Computed values

DFT-PBEsol gives monoclinic ordered Hf₀.₇₅Zr₀.₂₅Se₂ (C2/m) (remark: doubtful: it relaxed to a cell whose proportions differ from the given one's by over 8%; without LO-TO splitting) a highest optical phonon frequency at Γ of 244 cm-1.

DFT-PBEsol predicts that orthorhombic ordered In₀.₅Al₀.₅P₀.₅As₀.₅ (Pmm2) (+1% biaxial strain in the (001) plane) (remark: without LO-TO splitting) has a highest optical phonon frequency at Γ of 393 cm-1.

MACE-MPA-0 (machine-learned potential) gives Mg2HgSTe2 (Imm2) (remark: without LO-TO splitting) a highest optical phonon frequency at Γ of 286 cm-1.

HSEsol predicts that tetragonal PdNiSn₄ (P4/mmm) (at 6 GPa) (remark: without LO-TO splitting) has a highest optical phonon frequency at Γ of 205 cm-1.

DFT-r2SCAN predicts that rhombohedral NiAuCu₂ (R3m) (remark: without LO-TO splitting) has a highest optical phonon frequency at Γ of 263 cm-1.

DFT-r2SCAN predicts that monoclinic Cu₄ZnAl (C2/m) (-1.5% biaxial strain in the (100) plane) (remark: doubtful: it relaxed to a cell whose proportions differ from the given one's by over 8%; without LO-TO splitting) has a highest optical phonon frequency at Γ of 327 cm-1.

DFT-r2SCAN predicts that orthorhombic ordered In₀.₅Al₀.₅P₀.₅Sb₀.₅ (Pmm2) (on the lattice of InGaPSb) (remark: without LO-TO splitting) has a highest optical phonon frequency at Γ of 383 cm-1.

DFT-r2SCAN gives rhombohedral Lu₂C₃N₆ (R-3c) (+0.8% uniaxial strain along [1-100]) (remark: without LO-TO splitting) a highest optical phonon frequency at Γ of 2274 cm-1. In the lab, unstrained Lu2C3N6 (R-3c) shows a highest zone-centre phonon of 2080 cm⁻¹ (infrared).